Simulation summary

PBEsol predicts that InAl3N4 in P3m1 (at 16 GPa) (remark: without LO-TO splitting) has a highest Γ-point phonon frequency of 880 cm^-1. HSE06 gives cadmium monoxide in I4/m (remark: without LO-TO splitting) a highest Γ-point phonon frequency of 561 cm^-1. As measured, CdO (rocksalt, Fm-3m) has a highest zone-centre phonon of 262 cm⁻¹ (infrared measurements). MACE-MPA-0 (machine-learned potential) gives Ni₅Ti in Cmmm (remark: without LO-TO splitting) a highest Γ-point phonon frequency of 256 cm^-1. r2SCAN predicts that Al₃GaAs₂Sb₂ in P3m1 (+2.25% shear strain between [0001] and [11-20]) (remark: without LO-TO splitting) has a highest Γ-point phonon frequency of 364 cm^-1. HSE12 predicts that MgCd3O4 in P-43m (+0.75% uniaxial strain along [110]) (remark: without LO-TO splitting) has a highest Γ-point phonon frequency of 511 cm^-1. MACE-MPA-0 (machine-learned potential) predicts that Cu₄AuHf in F-43m (remark: without LO-TO splitting) has a highest Γ-point phonon frequency of 301 cm^-1. r2SCAN gives Si₄C₃Ge in Pmm2 (remark: without LO-TO splitting) a highest Γ-point phonon frequency of 796 cm^-1. r²SCAN+D3(BJ) gives SbO₂F in Cc (remark: without LO-TO splitting) a highest Γ-point phonon frequency of 896 cm^-1. r²SCAN+D3(BJ) gives Hf2ZrSSe5 in Cm (-1% biaxial strain in the (001) plane) (remark: without LO-TO splitting) a highest Γ-point phonon frequency of 300 cm^-1. PET-MAD-S 1.6 (machine-learned potential) predicts that GaTlF₄ in P4/mmm (remark: without LO-TO splitting) has a highest Γ-point phonon frequency of 561 cm^-1. PBEsol predicts that ZnCdMg₂O₄ in I-42m (+0.8% biaxial strain in the (001) plane) (remark: without LO-TO splitting) has a highest Γ-point phonon frequency of 515 cm^-1. r2SCAN predicts that TaVGe₄ in C2/m (remark: without LO-TO splitting) has a highest Γ-point phonon frequency of 252 cm^-1.